compound, symmetry, system, functional, remark, mean atomic volume [Å^3/atom], lab value
MgZnO2, P3m1, +2% biaxial strain in the (0001) plane, PBE+D3(BJ), -, 12.2, -
Sr3ScVO6, C2/c, -, PBE+U, -, 14.1, -
1T-PtSe2, P-3m1, -, r2SCAN+rVV10, -, 21.3, volume 20.18 Å³/atom (diffraction)
GaB7P8, Pmm2, -, rev-vdW-DF2, -, 16.9, -
SiO2, Cc, -3% [100] uniaxial strain, Tersoff (force field), -, 15.7, unstrained SiO2 (Cc): volume 14.65 Å³/atom (diffraction)
CsCu2I3, Cmcm, -, GGA-PBEsol, -, 34.5, volume 34.94 Å³/atom (diffraction)
CdZn5O6, P3m1, under biaxial strain of -0.5% in the (0001) plane, MACE-MPA-0 (machine-learned potential), -, 13.0, -
W5MoN6, P-6m2, at p = 10 GPa, PET-OMAD-S (machine-learned potential), -, 9.8, -
ZrN, Fm-3m, at p = 10 GPa, revPBE, -, 11.7, ZrN (Fm-3m) at ambient pressure: volume 11.99 Å³/atom (diffraction)
orthorhombic NiGe, -, -1.5% [001] uniaxial strain, PET-MAD-S 1.6 (machine-learned potential), -, 13.2, unstrained NiGe (Pnma): volume 13.40 Å³/atom (diffraction)
CdHgSSe, Pmm2, under biaxial strain of +1.2% in the (001) plane, Stillinger-Weber (force field), -, 26.7, -
TaMo2C3, P-6m2, -, PET-OMat-S (machine-learned potential), -, 10.8, -
Ga2In2AsSb3, Pm, -, MACE-MPA-0 (machine-learned potential), -, 31.5, -
MoSi2-type TaNi2, -, at p = 15 GPa, WC, -, 12.2, TaNi2 (I4/mmm) at ambient pressure: volume 13.23 Å³/atom (diffraction)
Ti2PdZn, P4/mmm, under biaxial strain of -1% in the (001) plane, r²SCAN, -, 15.4, -
shandite-type Rh3Pb2S2, -, under biaxial strain of -2% in the (0001) plane, DFT-LDA, -, 17.9, -
ScGaAl2N4, P-42m, -, GGA-PBE, -, 12.0, -
Mg4SeTe3, Cm, under biaxial strain of +1.5% in the (001) plane, GGA-PBE, -, 32.8, -
Mo4SSe7, Pm, -2.4% [100] uniaxial strain, GFN1-xTB (tight binding), doubtful: it relaxed to a cell whose proportions differ from the given one's by over 8%, 19.6, -
InS, P-6m2, -, PET-MAD-S 1.6+D3(BJ) (machine-learned potential), -, 26.2, InS (Pnnm): volume 23.29 Å³/atom (diffraction)
GeSi3, Fmm2, under biaxial strain of +2% in the (100) plane, GGA-PBE, -, 23.2, -
MgCdF4, Cmmm, -, PET-OMAD-S (machine-learned potential), -, 13.1, -
BaMnPb2, I4/mmm, -, GGA-PBEsol, -, 31.0, -
CsO3Cl, Pmn2_1, under biaxial strain of +4.5% in the (100) plane, PET-OMAD-S+D3(BJ) (machine-learned potential), -, 19.2, "unstrained CsO3Cl (R3m): volume 19.67 Å³/atom (298 K, diffraction)"
BiSb3Se6, R3m, -, PET-OMAD-S+D3(BJ) (machine-learned potential), -, 25.3, -
InGaS3, C2/m, +2% biaxial strain in the (100) plane, GGA-PBE, -, 22.8, -
Cr2AlVSe6, R3, -, MACE-MPA-0 (machine-learned potential), -, 20.6, -
La3In, P6_3/mmc, under biaxial strain of -3.6% in the (10-10) plane, GGA-PBEsol, -, 29.8, unstrained La3In (Pm-3m): volume 32.88 Å³/atom (diffraction)
Bi2InGaO6, P-6m2, at 6 GPa, WC, -, 14.1, -
Mg5Hg3S4Se4, R3m, -, GGA-PBE, -, 26.4, -
AlN, Fm-3m, -, GGA-PBE, -, 8.4, AlN (P63mc): volume 10.43 Å³/atom (diffraction)
CdZnTe2, P3m1, -, PBEsol+D3, -, 30.9, -